{"formula": "Ti3Ru5RhAl3", "sg": "P4mm", "case": "+4.5% uniaxial strain along [100]", "xc": "PET-OMat-S (machine-learned potential)", "strain energy per atom [meV atom⁻¹]": 21.46, "longitudinal stress in uniaxial tension (+) or compression (−) [GPa]": 10.37}
{"formula": "cubic strontium titanate", "sg": "Pm-3m, no. 221", "case": "2 GPa", "xc": "PBEsol", "computed bandgap energy [eV]": 1.83, "observed": "SrTiO3 (Pm-3m) at ambient pressure: band gap = 3.2 eV (powder, photoelectrochemical photocurrent spectrum)"}
{"formula": "GeSe (germanium selenide)", "case": "two-dimensional (2D) nanosheet, under an in-plane biaxial strain of -3%", "xc": "LDA", "remark": "doubtful: the k-points may have missed a band edge, or a crossing of bands", "valence band maximum below the vacuum level [eV]": 3.92}
{"formula": "Ca3PCl3", "sg": "Pm-3m, no. 221", "xc": "PET-OMat-S+D3(BJ) (machine-learned potential)", "V/N [Å3/atom]": 25.6, "observed": "volume = 26.22 Å³/atom (diffraction)"}
{"formula": "SnMoS4", "case": "sheet, -1% biaxial strain in its plane", "xc": "PBE", "computed bandgap energy [eV]": 0.00}
{"formula": "Ge4S2SeTe", "sg": "Pmmm", "xc": "r2SCAN", "V/N [Å3/atom]": 22.1}
{"formula": "ZnHgTe2", "sg": "R3m, no. 160", "xc": "PBEsol", "ΔHf [eV/atom]": -0.27}
{"formula": "ZnBe3O3Te", "sg": "Pm, no. 6", "xc": "PBEsol", "ρ [g/cm^3]": 3.994, "average nearest-neighbour interatomic distance [Å]": 1.749, "length of lattice vector a [Å]": 5.923, "b-axis lattice constant [Å]": 2.838, "unit-cell edge length c [Å]": 6.632, "conventional unit-cell parameter β [deg]": 91.60}